{"formula": "B8 baria", "xc": "HSE06", "calculated largest spacing between adjacent energy levels near the Fermi level [eV]": 3.901, "calculated E_LUMO − E_HOMO [eV]": 3.901, "measured": "BaO (Fm-3m): band gap = 3.9 eV"}
{"formula": "orthorhombic AlRbS2", "sg": "Ama2", "xc": "r²SCAN", "calculated largest spacing between adjacent energy levels near the Fermi level [eV]": 3.760, "calculated E_LUMO − E_HOMO [eV]": 3.760}
{"formula": "AuAlS2", "sg": "P2/c", "xc": "PBEsol", "calculated largest spacing between adjacent energy levels near the Fermi level [eV]": 0.414, "calculated E_LUMO − E_HOMO [eV]": 0.414}
{"formula": "monoclinic Ag2Rb2S2Se2Zr", "sg": "C2", "case": "Ti_Zr center, 1-in-4 replacement", "xc": "LDA", "calculated largest spacing between adjacent energy levels near the Fermi level [eV]": 1.518, "calculated E_LUMO − E_HOMO [eV]": 1.518}
{"formula": "Ba2BiNbO6", "sg": "I4/m", "xc": "HISS", "calculated largest spacing between adjacent energy levels near the Fermi level [eV]": 3.794, "calculated E_LUMO − E_HOMO [eV]": 3.794, "measured": "Ba2BiNbO6 (double perovskite, R-3): band gap = 2.8 eV (film, 300 K, UV-vis-NIR absorption)"}
{"formula": "ZnBi2MnO6", "sg": "R3", "case": "neutral O vacancy (3-fold site), 30-atom cell", "xc": "MN12-SX", "calculated largest spacing between adjacent energy levels near the Fermi level [eV]": 1.029, "calculated E_LUMO − E_HOMO [eV]": 0.796, "net spin magnetization integrated over the cell [Bohr magnetons]": 9, "largest atomic spin magnetic moment [Bohr magnetons]": 3.743}
{"formula": "monoclinic LaLuO8Ta2", "sg": "P2", "case": "Sn_Ta center (site 2 of 2), 1-in-4 replacement", "xc": "HSE06", "calculated largest spacing between adjacent energy levels near the Fermi level [eV]": 4.514, "calculated E_LUMO − E_HOMO [eV]": 0.339, "net spin magnetization integrated over the cell [Bohr magnetons]": 1, "largest atomic spin magnetic moment [Bohr magnetons]": 0.359}
{"formula": "trigonal FeO8RbS2", "sg": "P-3", "case": "N_O center (4-fold site), 1-in-24 replacement", "xc": "HSE06", "remark": "not the ground state; doubtful", "calculated largest spacing between adjacent energy levels near the Fermi level [eV]": 1.694}